First-principles data

When TaNiIrZn (F-43m) is calculated with r2SCAN, the σ_abs/V for a small spherical nanoparticle in water at λ = 400–700 nm is 8.9 μm²/μm³ and the σ_abs/V for a small spherical nanoparticle in water at λ = 700–1350 nm is 5.5 μm²/μm³.
When AgMnAs2O7 (C2) is calculated with r2SCAN+U, the average atomic basin volume of silver from Bader analysis is 17.2 Å^3, the average atomic basin volume of manganese from Bader analysis is 8.2 Å^3, the average atomic basin volume of arsenic from Bader analysis is 7.7 Å^3 and the average atomic basin volume of oxygen from Bader analysis is 13.9 Å^3.
We ran r2SCAN on Ag₂PbSiF₈ (P2/m) and found that its density-of-states mass of conduction electrons is 0.93 m₀, its N_C (300 K) is 2.2e+19 cm^-3, its splitting between the lowest and second-lowest conduction bands is 2.31 eV, its effective mass of a hole (m*_h) is 14 m₀, its effective hole mass for density of states calculations is 12 m₀ and its effective DOS N_v (T = 300 K) is 1e+21 cm^-3.
When C₁₈H₁₆Cl₄N₂O₂ (P-1) is calculated with r2SCAN+rVV10, the principal component of the electric field gradient at the oxygen site is 13.4 ×10²¹ V/m², the electric field gradient asymmetry η at the oxygen nucleus is 0.35, the abs(C_Q) for O is 8.32 MHz, the highest O NQR frequency is 2.44 MHz, the principal component of the electric field gradient at the nitrogen site is -8.18 ×10²¹ V/m² and the electric field gradient asymmetry η at the nitrogen nucleus is 0.56.
When PrFe(CN)6·4H2O (Cmcm) is calculated with r2SCAN+rVV10, the hole effective mass along the b axis is 3.8 m₀ and the hole effective mass along the a axis is 6.7 m₀.
When Sc₆FeGe₂ (P-62m) is calculated with r2SCAN, the ε_2 at 0.5 eV excluding the intraband (Drude) term is 24, the ε_2 at 0.75 eV excluding the intraband (Drude) term is 40, the ε_2 at 1 eV excluding the intraband (Drude) term is 41, the ε_2 at 1.25 eV excluding the intraband (Drude) term is 32, the ε_2 at 1.5 eV excluding the intraband (Drude) term is 26 and the ε_2 at 2 eV excluding the intraband (Drude) term is 13.
We ran HSE06 on CaBiO₂At (I4mm) and found that its calculated minimum direct energy gap is 2.33 eV, its calculated band gap in the presence of spin-orbit coupling is 1.09 eV and its calculated direct gap E_g,dir with spin-orbit coupling included is 1.15 eV.
When NaUO2Cl2 (Amm2) is calculated with r2SCAN+U, the absolute local spin moment on U including SOC is 0.84 Bohr magnetons.
When Cd₅Ga₂Se₈ (I-4m2) is calculated with r2SCAN+rVV10 shifted to the HSE06 gap, the refractive index extrapolated to infinite wavelength is 2.53, the ε_∞ is 6.40, the real refractive index (589 nm) is 2.81, the static electronic birefringence is 0.006, the birefringence Δn at 589 nm is 0.057 and the direct absorption edge (α = 1 μm⁻¹) is 1.83 eV.
We ran r2SCAN on Sc₂C (P6₃/mmc) and found that its magnetic moment at the Sc site is 0.04 Bohr magnetons.
When PtCuSi (Pnma) is calculated with r2SCAN, the mean Bader charge on platinum atoms is -1.46 e, the mean Bader charge on copper atoms is 0.25 e and the mean Bader charge on silicon atoms is 1.20 e.
In experiments on Pu (Fm-3m), the volume is 24.89 Å³/atom (diffraction). We ran r2SCAN on delta-Pu (Fm-3m) and found that its volume per atom is 24 Å³/atom.
When K9Sm3Si12O32F2 (P-1) is calculated with r2SCAN, the energy separation between the two highest valence bands is 0.01 eV.
We ran r2SCAN on Mg₂ZnInGa (P2₁/m) and found that its plasma frequency ω_p is 5.41 eV, its rms Fermi velocity ⟨v_F²⟩^(1/2) is 8.65 ×10⁵ m/s, its ρλ is 15.4 ×10⁻¹⁶ Ω m², its lowest plasma frequency ω_p is 4.63 eV, its largest principal plasma frequency is 6.47 eV and its product of resistivity and electron mean free path along the most favourable axis is 11.3 ×10⁻¹⁶ Ω m².
We ran r2SCAN on MgGaAs (C2) and found that its m_e* along b is 0.18 m₀, its electron effective mass along a direction 2° from the reciprocal axis c* is 0.37 m₀ and its electron effective mass at 2° from the a axis is 0.84 m₀.
When NaCO₂Cl (C2/m) is calculated with r2SCAN, the principal component of the electric field gradient at the oxygen site is 7.57 ×10²¹ V/m², the electric field gradient asymmetry η at the oxygen nucleus is 0.03, the abs(C_Q) for O is 4.68 MHz, the highest O NQR frequency is 1.40 MHz, the principal component of the electric field gradient at the chlorine site is -1.27 ×10²¹ V/m² and the electric field gradient asymmetry η at the chlorine nucleus is 0.21.